With rVV10, we obtain for 1T-vanadium diselenide (-2% strain applied along the [0001] axis) a cell volume per atom of 20.5 Å³ per atom.
With rMS-RPBEl, we obtain for half-Heusler CoMnTe (+3% axial strain along [111] at fixed cross-section) a density of states N(E) averaged over approximately E_F ± 0.2 eV of 0.456 states/eV per atom, an average Fermi velocity of 4.313 10⁵ m/s, a spin polarization near the Fermi level of 97.82 %, a highest spin moment of any atom of 3.792 μ_B, an elastic strain energy of 7.139 meV per atom and a uniaxial stress (+ tensile, − compressive) of 4.865 GPa.
With TASK, we obtain for BrGaO4Sb2 (P4/mmm) a reciprocal of the direction-averaged inverse hole effective mass of 0.699 m_0 and a median photon energy hν for optical transitions of 7.027 eV.
With r2SCAN, we obtain for ordered LaAlSe0.5S1.5 (Pm) an average electron effective mass of 1.65 m_0.
When Cu2GeS3 (Cc) is measured, the band gap is 1.65 eV (powder, 295 K, quantum-efficiency edge). With HSEsol, we obtain for Cu2GeS3 (Imm2) (remark: doubtful) a calculated bandgap energy of 0.77 eV.
Calculations on OSe5W2 (I4/mmm) with HSE06 yield a highest Gamma-point phonon wavenumber of the calculated cell of 550.1 cm-1.
With r2SCAN, we obtain for AgGa2KS4 (I-42m) (remark: doubtful) a reciprocal of the direction-averaged inverse hole effective mass of 1.669 m_0.
Calculations on KCo2As2 (I4/mmm) with HSE06 yield a cell volume per atom of 18.9 Å³ per atom.
Calculations on ordered ZnSiP0.5As1.5 (C2) (ε_biax = +3% in the (001) plane) with r2SCAN yield a cell volume per atom of 21.6 Å³ per atom.
With r2SCAN, we obtain for ordered Sr1.75Ca0.25As (R3m) (at the lattice parameters of Sr7CaP4) a mean nearest-neighbor separation of 2.980 Å and a mean bond length between the As site and its 6 nearest neighbours of 3.019 Å.
With HSE06, we obtain for Fe2Co3Ge (P-3m1) (-3% uniaxial strain along [0001], other dimensions held) a calculated bandgap energy of 0.00 eV.
Calculations on GaTaV (Imma) (ε_biax = +0.5% in the (100) plane) with HSE12s yield a cell volume per atom of 15.1 Å³ per atom.
Measurements on unstrained Mg3BN3 (P63/mmc) find a volume of 12.46 Å³/atom (diffraction). Calculations on magnesium boron nitride (Mg3BN3) (P4/mmm) (+2.4% strain applied along the [001] axis) with PET-OMat-S (machine-learned potential) yield a cell volume per atom of 11.1 Å³ per atom.
With r2SCAN, we obtain for Cd2MgTe3 (Imm2) a ρ of 5.033 g/cc, a mean nearest-neighbor separation of 2.811 Å, a lattice parameter a of 4.622 Å, a unit cell dimension b of 13.84 Å, a unit-cell parameter c of 6.518 Å and a mean bond length between the Mg site and its 4 nearest neighbours of 2.797 Å.
Calculations on K4NiS8Sb2 (P-1) with GW (G₀W₀@r2SCAN) yield a calculated lowest direct bandgap of 2.584 eV.
Calculations on CuHf3 (P4/mmm) with r2SCAN (remark: without LO-TO splitting) yield a highest phonon wavenumber at q = 0 (without LO–TO splitting) of 155 cm-1.
With PBEsol, we obtain for Ta4TiN5 (P-6m2) (remark: without LO-TO splitting) a highest phonon wavenumber at q = 0 (without LO–TO splitting) of 636 cm-1.
With LDA, we obtain for silicon phosphide (SiP) (R-3m) a lowest optical-branch frequency at the BZ center (negative for an imaginary mode) of 104.2 cm-1.
Calculations on N3Y2Zr (I4/mmm) with BEEF-vdW yield a cell volume per atom of 13.8 Å³ per atom.
With HSE06, we obtain for Ba2PtZn (Amm2) an E_f of -0.55 eV per atom.
As measured, BN (P63/mmc) has a volume of 9.04 Å³/atom (diffraction). Calculations on h-boron nitride (P6_3/mmc) with LDA yield a cell volume per atom of 8.4 Å³ per atom.
With PBEsol, we obtain for AgBiCu (I4mm) (at the lattice parameters of AgCuIn) a mean nearest-neighbor separation of 2.682 Å and a mean bond length between the Bi site and its 14 nearest neighbours of 2.992 Å.
With PBEsol, we obtain for ordered Zn0.4Hg0.6S0.2Te0.8 (Cm) a Hill shear modulus of 17.69 GPa, a VRH Young's modulus of 47.18 GPa, a highest Gamma-point phonon wavenumber of the calculated cell of 290.0 cm-1, a Poisson's ratio (Voigt–Reuss–Hill average) of 0.333, a longitudinal sound velocity v_l (polycrystalline) of 3.151 km/s and a transverse acoustic velocity v_T in polycrystalline form of 1.575 km/s.
Calculations on BaRhSi2 (R-3m) with HSE06 (remark: doubtful: it includes the strain energy of another functional's geometry) yield an E_f of -0.71 eV per atom.
Calculations on F7KSc2 (Cmmm) with r2SCAN yield a static dielectric constant κ of 9.1.
Calculations on As2Na4Sr (R-3m) with LDA yield an average electron effective mass of 0.07 m_0.
With AM05, we obtain for Hf3MgN4 (Pm-3m) a cell volume per atom of 11.1 Å³ per atom.
With HSE06, we obtain for NbPd4 (I4/m) (ε_biax = -1.5% in the (001) plane, all other strains zero) a calculated bandgap energy of 0.00 eV.
With LDA, we obtain for Al4IrPt (C2/m) (remark: doubtful: it includes the strain energy of another functional's geometry) an E_f of -0.73 eV per atom.
With r2SCAN, we obtain for Al3Ni2Pt (Cmmm) a cell volume per atom of 12.7 Å³ per atom.
With MACE-MPA-0 (machine-learned potential), we obtain for AlAuTi (Immm) an E_f of -0.45 eV per atom.
With HSE06, we obtain for As4CdGa4Se (R3m) a calculated bandgap energy of 1.17 eV.